[PBEsol] Sb2GaP3 (P-6m2): cell length a = 4.503 angstrom, length of lattice vector c = 8.376 angstrom, mass density = 4.585 g/cm3, mean NN distance = 2.597 angstrom
[PBEsol] alpha-CsCl (Pm-3m), at 1 GPa (remark: without LO-TO splitting): highest optical phonon frequency at Γ = 108 cm^-1 [lab value: CsCl (Pm-3m): highest zone-centre phonon = 101 cm⁻¹ (film, far-infrared transmission)]
[PET-OMat-S (machine-learned potential)] cubic caesium antimonide: mean atomic volume = 51.0 Å^3/atom
[PBEsol] KTlI2 (P-3m1): Debye temperature derived from elastic moduli = 103.0 K
[PET-OMat-S (machine-learned potential)] ZnCdAl (P4mm), -3% axial strain in the [110] direction: E_strain = 3.051 meV atom⁻¹, σ_uniaxial (tensile > 0) = -1.755 GPa
[PBEsol] Li2MgC2O6 (R-3): hole effective mass mh* harmonically averaged over directions = 3.972 m_0, elastic constant C11 = 181.4 GPa, elastic constant C12 = 25.98 GPa, elastic constant C13 = 3.55 GPa, elastic constant C33 = 108.7 GPa
[r²SCAN] ThC12 (Fm-3m), on the lattice of ThB12: computed bandgap energy = 0.00 eV
[MACE-MPA-0 (machine-learned potential)] TiVO4 (Cmmm), (001)-plane biaxial strain: +3%: mean atomic volume = 11.0 Å^3/atom
[PBEsol] CrCdSTe (P3m1): density of states within about 0.2 eV of the Fermi energy = 0.553 states/eV per atom, mean carrier speed at the Fermi energy = 3.481 10⁵ m/s, spin polarization ratio near the Fermi energy = 1.54 %, largest local magnetic moment (spin contribution) = 3.179 Bohr magnetons
[PBEsol] PbZnSiS4 (R3m), (0001)-plane biaxial strain: -1%: density of states within about 0.2 eV of the Fermi energy = 0.237 states/eV per atom
[PBE] Rb4SnS4 (P-43m): formation energy per atom = -0.95 eV per atom
[PBEsol] MgSnPbBr6 (P312), pressure: 4 GPa: mean high-frequency relative permittivity = 5.722, directionally averaged long-wavelength refractive index = 2.392
[PBEsol] Zn7S6Se (Imm2), (001)-plane biaxial strain: -0.5%: mean atomic volume = 19.6 Å^3/atom
[LAK] CoZn5O6 (P3m1): total magnetic moment per atom = 0.25 μB per atom
[HSE06@PBE] ordered ZnS0.5Se0.5 (P3m1): computed bandgap energy = 2.54 eV
[PBEsol] LiAgF2 (Cm), -1.6% uniaxial strain along [100]: cell length a = 10.40 angstrom, cell parameter along the b axis = 2.860 angstrom, length of lattice vector c = 10.10 angstrom, mass density = 5.535 g/cm3, mean NN distance = 2.043 angstrom, minimum distance from F to its nearest neighbors = 1.903 angstrom
[optB88-vdW] CsCl-type TiRu (remark: without LO-TO splitting): highest optical phonon frequency at Γ = 213 cm^-1
[vdW-DF-cx] Mo4SSeTe6, sheet, +3% biaxial strain in its plane (remark: doubtful): work function = 4.97 eV
[PET-MAD-S 1.6 (machine-learned potential)] CdBr2, sheet: lowest zone-centre optic mode frequency (negative when imaginary) = 74.29 cm^-1
[PBE] Ga7AlAs8 (Cm), -2% biaxial strain in the (100) plane: cell length a = 14.21 angstrom, cell parameter along the b axis = 7.988 angstrom, length of lattice vector c = 6.917 angstrom, mass density = 4.985 g/cm3, mean NN distance = 2.461 angstrom, minimum distance from Ga to its nearest neighbors = 2.464 angstrom
[PET-OMat-S (machine-learned potential)] lithium selenide (Li2Se) (Fm-3m): longitudinal acoustic velocity (polycrystalline average) = 5.035 km/s, isotropic aggregate VS = 2.950 km/s, Debye temperature derived from elastic moduli = 371.6 K
[PET-OMat-S (machine-learned potential)] YSc4InN6 (Cm): mean atomic volume = 12.3 Å^3/atom
[MACE-MPA-0 (machine-learned potential)] Pt2CuAl (P4/mmm), +3.6% axial strain in the [001] direction: E_strain = 7.220 meV atom⁻¹, σ_uniaxial (tensile > 0) = 4.650 GPa
[PET-OMAD-S (machine-learned potential)] aluminium phosphate (AlPO4) (I-4): mean atomic volume = 15.8 Å^3/atom [lab value: AlPO4 (P3221): volume = 12.88 Å³/atom (298 K, diffraction)]